First-principles data

With scalar-relativistic r²SCAN, we obtain for a free pair of neutral rhodium and tellurium atoms (unrestricted formalism, lowest electronic state obtained) an excess of α over β electrons at an interatomic distance of 1.6 Å of 1, an excess of α over β electrons at an interatomic distance of 1.8 Å of 1, an excess of α over β electrons at an interatomic distance of 2 Å of 3 and an excess of α over β electrons at an interatomic distance of 2.2 Å of 3. Calculations on a C atom (bonded to 3 H and O; one of 4 alike) of intact adsorbed Hf(OMe)4 on dried amorphous SiO2 substrate with exposed, strained silicon sites and 1.4 × 10¹⁴ free OH groups per cm² (adsorbed at a surface density of 0.69 × 10¹⁴ per cm²) with HSE06 ΔSCF on r²SCAN+rVV10 geometries (remark: not checked against measurements; one small patch, and a learned potential made the glass; the surface is metastable, as it has a lower form; at best metastable, as a reacted form is lower) yield a C 1s XPS chemical shift from C bound to 3 H and one O in gas-phase hafnium(IV) methoxide of 0.82 eV. Calculations on the gas-phase dissociative electron attachment e⁻ + Te(NMe2)(OH) → Te(OH) + NMe2⁻ with PBE0-D3(BJ)//ωB97X-D3(BJ) (remark: not checked against measurements) yield an E_th (thermochemical, 0 K) of 1.50 eV. With HISS, we obtain for a-Ga-Zn-O (Ga:Zn = 1:1) containing an H_i defect (remark: a learned potential made the glass; not checked against measurements; leaves out levels buried in the valence band; some of its traps are shallow in r2SCAN, and may ionise in a larger cell) a standard deviation over sites of the filled Kohn-Sham defect level (charge -1, as a hydroxyl beside two trapped electrons) of 0.45 eV. Calculations on the gas-phase electron-impact dissociative ionization e + HfF4(AsH3) → HfF3(AsH3)⁺ + F + 2e with PBE0-D3(BJ)//ωB97X-D3(BJ) (remark: not checked against measurements) yield an E_th (thermochemical, 0 K) of 12.90 eV. With ωB97M-V//ωB97X-D3(BJ), we obtain for the gas-phase dissociation MoO2Cl(OiPr)⁺ → MoO2(OiPr)⁺ + Cl (remark: not checked against measurements; the ion is at best metastable) a dissociation energy at 0 K of 2.50 eV. Calculations on Ni(Me-amd) adsorbed on Si-terminated NiSi2(111) (Me-amd: N,N'-dimethylacetamidinate) with rev-vdW-DF2 (remark: this method missed its lab check) yield an E_f (vs. Ni(s), CH4(g), NH3(g), H2(g)) of 2.36 eV. With r²SCAN on r²SCAN+rVV10 geometries, we obtain for an O atom (in C3H5O2; bonded to C, and to Al of the surface) of reacted EtCOOH (split into C3H5O2 (on Al) and H (on O)) on clean α-Al2O3(0001) (adsorbed at a surface density of 0.73 × 10¹⁴ per cm²) (remark: other products may be lower) an O Bader charge (ground state) of -1.37 e, a Q_Bader of O (final state, incl. core-hole charge) of -0.77 e and a gain in QTAIM electron population of the adsorbate due to the core hole (exaggerates the charge transfer) of 0.11. With ωB97M-V//ωB97X-D3(BJ), we obtain for the gas-phase ion-pair formation e⁻ + MoClBr4 → MoBr4⁺ + Cl⁻ + e⁻ (remark: not checked against measurements) an E_th (thermochemical, 0 K) of 6.71 eV. Calculations on RhCl(CO)2 + SiH2Cl2 → Rh(SiH2Cl)Cl2(CO)2 (gas phase, oxidative addition) with transition-state theory with Eckart tunneling on r²SCAN-D4//ωB97X-D3(BJ) (remark: the same calculation in ωB97M-V missed its lab check on rates; overstated, as the saddle lies below the reactants; may be far slower at low pressure) yield a log10(k_∞/cm³ molecule⁻¹ s⁻¹) at 100 °C of -11.4, a log10(k_∞/cm³ molecule⁻¹ s⁻¹) at 200 °C of -12.3, a log10(k_∞/cm³ molecule⁻¹ s⁻¹) at 300 °C of -12.8 and a log10(k_∞/cm³ molecule⁻¹ s⁻¹) at 400 °C of -13.2. With LC-ωPBE-D3(BJ)/SMD//B3LYP-D4, we obtain for the aqueous cleavage of the Ge-Si bond of GeF3-SiH3 (a cluster model of SiGe) by HF (3 further explicit waters, etchant at 1 mol/L, an alternative to the lowest path found, associative path) (remark: this method missed its lab check; ωB97M-V's barriers for Ge and SiGe are far above those from measured etch rates) a ΔG‡(25 °C, largest rise from reactants or any earlier minimum) of 185.3 kJ mol⁻¹. With r2SCAN, we obtain for N on O's site in amorphous InGaZnO4 of low density (5.53 g/cm³) (at an O site originally bonded to Zn at 1.96 Å, In at 2.05 Å, In at 2.07 Å) (remark: a learned potential made the glass; not checked against measurements, and a related check on crystals missed; a single hole may be bound too weakly; one site in one model) a (0/-1) defect level below the bottom of the conduction band of 0.37 eV and an acceptor ionization energy (0/-1) of 0.88 eV. With rev-vdW-DF2, we obtain for WS2 (5 ML, layer sequence AbA CaC AbA CaC AbA) (stacking listed bottom to top, anions in uppercase) (remark: not checked against measurements) a VBM energy with the top-side vacuum level set to zero of -5.386 eV and a conduction band edge with respect to the vacuum level above the slab of -4.302 eV. With B3LYP-D4/C-PCM, we obtain for the second intermediate in the aqueous cleavage of the Si-Si bond of SiH3-SiH3 (a cluster model of silicon) by HF2⁻ (3 further explicit waters, etchant at 1 mol/L, associative path; at this point: with the bond broken and a new group on the center) a Si-Si bond distance (bond to the leaving group) of 4.087 Å, a new Si–F bond length of 1.663 Å and a ∠(new ligand–central atom–leaving group) of 90 deg. Calculations on the 12 non-hydroxyl O atoms (those within 4 Å of the defect) at interstitial H (charge -1; as a hydroxyl; nearest metals Ga at 2.5 Å, In at 2.6 Å, Ga at 2.6 Å, In at 2.8 Å and Ga at 2.9 Å) in amorphous In-Ga oxide (In:Ga = 1:2) with r2SCAN (remark: not checked against measurements; a learned potential made the glass; metals trap two of the electrons, and in HSE06 such forms are almost never as stable as charge +1; includes a lasting rearrangement of the glass; without the cell's charged background, about 0.2 eV higher per unit of positive charge) yield a mean O 1s ΔBE (initial state, same atoms, defective minus defect-free) of -0.24 eV. Calculations on a Ga atom (bonded to 4 O; 2.52 Å from the defect) at interstitial H (charge -1; as a hydroxyl; nearest metals Ga at 2.5 Å, In at 2.6 Å, Ga at 2.7 Å, Ga at 3.0 Å and Ga at 3.1 Å) in amorphous indium gallium oxide with an atomic In:Ga ratio of 1:5 with r2SCAN (remark: not checked against measurements; a learned potential made the glass; metals trap two of the electrons, and in HSE06 such forms are almost never as stable as charge +1; without the cell's charged background, about 0.2 eV higher per unit of positive charge; with the core hole its sign may differ) yield an initial-state Ga 1s core-level binding energy shift relative to the Ga average in the defect-free film of -0.58 eV and an initial-state Ga 1s core-level binding energy shift relative to the same atom in the defect-free structure of -0.34 eV. Calculations on orthorhombic CaPtP (space group Pmc2_1) (crystal structure from r2SCAN, cell edges a, c, b in order of increasing length) with r2SCAN (remark: its Fermi surface is small, so slight doping could change this greatly; it has a gap, or nearly one, in some functional, so may be no metal) yield a Sharvin conductance per unit area through the (111) plane of 0.0197 ×10¹⁵ S/m². With transition-state theory on rev-vdW-DF2//r²SCAN+rVV10, we obtain for acetone adsorbed on bare Mo(110) (1.12 nm² cell, gas at 10 Pa) (remark: this method missed its lab check on desorption; the adsorbed molecule has a nearly broken bond) a log10 of the equilibrium fractional coverage by the intact molecule at 250 °C, ignoring reactions of 0.0. Calculations on the removal of one surface atom as W(g) on F adsorbed on clean W(110), coverage 14.2 nm⁻² (cell area 0.85 nm²) with r²SCAN+rVV10 (remark: not checked against measurements; an upper bound) yield an energy of removal at the most favourable site found, using surface ligands where any are needed of 8.28 eV. Calculations on C15 LaOs2 (space group Fd-3m) (r2SCAN structure) with PBEsol yield a mean Fermi velocity v_F of 3.64 ×10⁵ m/s. Calculations on an isolated cobalt adatom at an A step on Co(0001) with transition-state theory on RPBE (remark: the same calculation in r2SCAN+rVV10 missed its lab check on barriers; the prefactor is assumed, and may be tenfold off) yield a k_ex,down per path (T = 25 °C) of 2.2e+06 s⁻¹, a k_ex,down per path (T = 100 °C) of 3.6e+07 s⁻¹, a k_ex,down per path (T = 250 °C) of 8.8e+08 s⁻¹ and a k_ex,down per path (T = 400 °C) of 5.2e+09 s⁻¹. Calculations on TiO2 with a rutile-type crystal structure ((111)-oriented film strained by 50% of its lattice mismatch with IrO2, C2/m phase) with r²SCAN+rVV10 (remark: not checked against measurements; its symmetry isn't settled) yield a calculated electronic band gap of 2.23 eV. Calculations on cubic Li3Pd (space group Fm-3m) with r2SCAN yield an a-axis length of 6.142 Å. In the lab, it shows a = 6.187 Å (diffraction). With PBEsol, we obtain for Si-doped polar orthorhombic (Pca2_1) Hf0.5Zr0.5O2 with Si on 3.12% of the cation sites and uncompensated vacancies on 1.56% of the O sites (unstressed, disorder represented by a single Zr16Hf15SiO63 quasirandom cell) (remark: not checked against measurements) a bulk modulus (Voigt–Reuss–Hill average) of 195 GPa and an isotropic aggregate shear modulus, (G_V + G_R)/2 of 101 GPa. Calculations on interstitial Rh in a-SiCN:H with 39 at.% H (in charge state -1, E_F = (E_VBM + E_CBM)/2, averaged over the most favourable site per cell) with DD-PBE0 on r²SCAN geometries (remark: not checked against measurements; the glass is a bond-switching model) yield an insertion energy relative to an isolated Rh atom of -2.66 eV. With r2SCAN, we obtain for the 11 non-hydroxyl O atoms (those within 4 Å of the defect) at interstitial H (charge -1; as a hydroxyl; nearest metals In at 2.6 Å, In at 2.7 Å, In at 3.0 Å, In at 3.0 Å and In at 3.1 Å) in a-In–Ga–Zn–O with cation ratio In:Ga:Zn = 3:1:2 (remark: not checked against measurements; a learned potential made the glass; the structure isn't a minimum in HSE06; it may ionize in a larger cell; metals trap two of the electrons, and in HSE06 such forms are almost never as stable as charge +1; includes a lasting rearrangement of the glass; without the cell's charged background, about 0.2 eV higher per unit of positive charge) a mean O 1s ΔBE (initial state, same atoms, defective minus defect-free) of -0.13 eV. Calculations on the gas-phase electron-impact dissociative ionization MoCl(CO)5 + e⁻ → CO⁺ + MoCl(CO)4 + 2e⁻ with PBE0-D3(BJ)//ωB97X-D3(BJ) (remark: not checked against measurements) yield an E_th (thermochemical, 0 K) of 15.18 eV. Calculations on CHNH2* dissociation to NH2* + CH* on Si-terminated TiSi2 (C54) (111) with harmonic transition-state theory on rev-vdW-DF2 (remark: this method missed its lab check on barriers) yield a base-10 logarithm of the forward reaction rate constant in s⁻¹ at 200 °C of 2.4, a base-10 logarithm of the forward reaction rate constant in s⁻¹ at 300 °C of 4.2, a base-10 logarithm of the forward reaction rate constant in s⁻¹ at 400 °C of 5.5 and a log10 of the reverse rate coefficient in s⁻¹ per surface site at 300 °C, for unit coverages of the reacting species of -4.2. With PBEsol, we obtain for Pca2₁ Hf0.5Zr0.5O2 with 6.25% Ge on the cation sites ((001) film, +1% biaxial strain, Hf15Zr15Ge2O64 SQS cell, homogeneous polarization switching via Pbcm with O crossing the cation planes) (remark: the same calculation in r2SCAN+rVV10 missed its lab check; real films switch at far lower fields) an intrinsic coercive field for forward switching, from the steepest slope of the energy path of 19.0 MV/cm and an E_c (intrinsic, max. path slope, backward) of 19.0 MV/cm. Calculations on the H interstitial in hafnon (hafnium(IV) silicate) (charge +1, C1 symmetry, local vibrational mode: the 3rd highest of 4, a bend or wag of H across its bond to O, in a phonon gap) with r2SCAN yield a fraction of the mode's kinetic energy localized on the defect's H atom of 0.68, a squared amplitude of the normalised mass-weighted eigenvector on one O atom at a distance of 1.00 Å from the defect H of 0.11, a fractional contribution to the mode kinetic energy from an O atom in the neighbourhood of the defect of 0.03 and an angle between the c axis and the displacement of the defect H atom of 29 deg. Calculations on a freestanding (011)-oriented Hf0.5Zr0.5O2 thin film 7 cation layers thick, cut from the ferroelectric orthorhombic Pca2_1 phase (polar c axis, layer-by-layer Hf/Zr ordering, no adsorbates) with r²SCAN on r²SCAN+rVV10 geometries (remark: not checked against measurements) yield a relative energy of the parent bulk polymorph, referenced to bulk monoclinic P21/c of 54.6 meV per cation. With r²SCAN-D4//ωB97X-D3(BJ), we obtain for the gas-phase reaction H2O + SiH(NH2)3 → H2 + Si(OH)(NH2)3 (second reactant: a molecular model of a hydride on nitride; surface modeled: silicon nitride) (remark: not checked against measurements) a ΔH‡ (298 K, singlet path, vs. separated reactants) of 103.1 kJ mol⁻¹.